First-principles data

- cubic LiRuAl2 (Fm-3m, #225): r²SCAN resistivity at 300 K 12 μΩ cm
- hexagonal K5AuAs2 (P63/mmc, #194): r2SCAN+rVV10 volume 33 Å³ per atom [observed: volume = 34.15 Å³/atom (diffraction)]
- hexagonal Ba4Al3 (P63/m, #176): a learned potential, which relaxed it where DFT didn't volume, as a learned potential alone relaxes it 40.97 Å³ per atom, formation energy, as a learned potential alone relaxes it -0.122 eV per atom, energy above rivals, as a learned potential alone relaxes it 103 meV per atom
- hexagonal ZrSe (P63/mmc, #194): r2SCAN+rVV10 volume 20 Å³ per atom
- monoclinic TiCo2P6 (P21/c, #14): GGA-PBEsol volume 14 Å³ per atom
- orthorhombic YAlSi3 (Imma, #74), wavelength: 300, thickness: 10: PBEsol, for the best-conducting or the mean polarisation energy of the lowest plasmon for the best-conducting or the mean polarisation 16.16 eV
- tetragonal ordered Cs0.5Li0.5Br0.5Cl0.5 (P4/nmm, #129): PBEsol, Reuss's bound at 300 K Reuss bulk modulus at 300 K by PBEsol 14.2 GPa
- tetragonal NaTlIn2Se4 (I422, #97): r2SCAN+rVV10 net moment 0.0 μB per atom
- CsTl3F4 (R3m): r²SCAN net moment 0.0 μB per atom
- chalcopyrite AGSe: r2SCAN+rVV10 calculated Kane energy of the transition across the least direct gap 2.75 eV
- layered perovskite K2SrTa2O7: HSE calculated least direct gap 4.10 eV
- BaCoSi2O6 (Pmmm): r2SCAN+U density 5.51 g/cm³, energy above competing phases 567 meV/atom
- cubic LiNiCuSi (F-43m, #216): r²SCAN volume 11 Å³ per atom
- trigonal NaPbBiF6 (P3, #143): G0W0@r2SCAN (with r2SCAN's spin-orbit coupling added) calculated least direct gap by G0W0 with spin-orbit coupling 6.73 eV, calculated excess of the least direct gap over the band gap by G0W0 with spin-orbit coupling 0.44 eV
- orthorhombic Li2LaMg (Cmcm, #63): r²SCAN volume 26 Å³ per atom
- trigonal BaMgCdAs2 (P3m1, #156), temperature: 300, bands: hse06, carriers: electrons, doping: 19: phonons at Γ and the response to a field (r2SCAN) static permittivity, as AMSET was given it 16.8, polar phonon's effective energy 23 meV
- tetragonal tungsten thiotetrachloride (I4, #79): HSE calculated band gap 3.0 eV
- tetragonal KBaNbO4 (P4/nmm, #129): r²SCAN electronic permittivity by r2SCAN 4.10
- orthorhombic TaO2I (Cmcm, #63): derived from perturbation theory for the dielectric response (r2SCAN) largest principal refractive index 2.56, largest principal Born charge of Ta 9.79 e
- orthorhombic Li3CuS2 (Ibam, #72): r2SCAN+D4 volume 16 Å³ per atom
- ZrSn2O6 (Cmmm): r²SCAN net moment 0.0 μB per atom
- monoclinic niobium oxide diiodide (C2, #5): r2SCAN+D4 volume 28 Å³ per atom
- La3DyC8 (P4/mmm): PBEsol, quasi-harmonic to first order mean linear thermal expansion from 300 to 1000 K by PBEsol 10.6 10⁻⁶/K, mean linear thermal expansion at 300 K by PBEsol 9.6 10⁻⁶/K, mean Grüneisen parameter at 300 K by PBEsol 1.40, thermal pressure coefficient at 300 K by PBEsol 2.88 MPa/K
- monoclinic HgVO3 (P21/c, #14): r2SCAN+rVV10 static permittivity 16
- tetragonal Hf2Al (I4/mcm, #140): r2SCAN+rVV10, from the Fermi surface mean plasma frequency 3.65 eV
- tetragonal NH4In2I3 (P-42m, #111): rev-vdW-DF2 density 4.64 g/cm³, energy above competing phases 20 meV/atom
- CuIn2Ge2P5 (C2): r²SCAN volume 22 Å³ per atom
- orthorhombic Ca2Co3NiB4 (C222, #21): r2SCAN, from the optical spectrum plasma energy of the free electrons 3.54 eV
- tetragonal Mg2TiNiH6 (P4/mmm, #123): r2SCAN+rVV10 energy of formation -0.3 eV per atom
- monoclinic Tl2AgCuS2 (P21/m, #11): r²SCAN volume 24 Å³ per atom
- tetragonal TlPb2Te2Br (I4/mmm, #139): r²SCAN energy of formation -0.6 eV per atom
- tetragonal SrCaSi (P4/nmm, #129): G0W0@r2SCAN (with r2SCAN's spin-orbit coupling added) calculated least direct gap by G0W0 with spin-orbit coupling 1.15 eV, calculated excess of the least direct gap over the band gap by G0W0 with spin-orbit coupling 0.07 eV